formula	symmetry	case	measured	theory	remark	result
SiO2	P6222	-	volume = 13.23 Å³/atom (diffraction)	HSE06	-	volume 13.7 Å3/atom
cubic Ti3Sn	Pm-3m	-	-	LDA	-	average DOS within approximately ±0.4 eV of the Fermi level 1.549 states/eV per atom
cubic titanium arsenide (TiAs)	P213	(001) facet, slab thickness = 12.5 Å	bulk TiAs (P63/mmc): band gap = 0 eV (metallic, no gap)	r²SCAN	-	calculated energy band gap 0.00 eV
YZnGa3	I4mm	-	-	N12	-	calculated energy band gap 0.00 eV
tetragonal KBa3Nb4O12	P4/mmm	neutral missing barium atom (v_Ba) (site 3 of 3), 40 atoms/cell	-	PBEsol+DMFT	-	long-time d-shell moment in the paramagnet (maximum over sites) 0.144 μ_B; largest instantaneous d-shell magnetic moment 1.424 μ_B
hexagonal CaCdPb	P-62m	(10-10) facet, slab thickness = 13.3 Å	-	PBEsol	-	surface energy γ 0.82 J m⁻²
monoclinic La2Ru2Zn	C2/m	neutral lanthanum on the ruthenium site (La_Ru), 30 atoms/cell	-	r²SCAN	-	average outward displacement of the defect's nearest neighbors 0.161 Å; largest displacement of a host atom 0.378 Å
tetragonal Sc2Pt9Ni	P4/mmm	gold replacing platinum (Au_Pt) (site 1 of 4), 1 of 18 replaced	-	r²SCAN	-	average DOS within approximately ±0.4 eV of the Fermi level 0.822 states/eV per atom; spin polarization near the Fermi level -15.76 %
Tl2WCl4Br2	C2/m	(110) surface, 11.4 Å film	-	PBEsol	-	average DOS within approximately ±0.2 eV of the Fermi level 1.115 states/eV per atom
cubic Rh2NiGe	Fm-3m	(110) facet, slab thickness = 4.2 Å	-	HISS	-	work function Φ 4.67 eV
hexagonal TaWSe4	P-6m2	neutral selenium self-interstitial (Se_i), 24-atom cell, μ_i = μ_i(pure element)	-	PET-MAD-S 1.6 (machine-learned potential)	doubtful: it includes the strain energy of another functional's geometry	ΔE_f 2.62 eV
orthorhombic germanium monoselenide	-	copper replacing germanium (Cu_Ge), 1 of 16 replaced	undoped GeSe (Pnma): band gap = 1.08 eV (indirect)	rVV10	-	calculated widest band gap in the vicinity of the Fermi level 0.771 eV; calculated gap between the highest occupied and lowest unoccupied levels 0.000 eV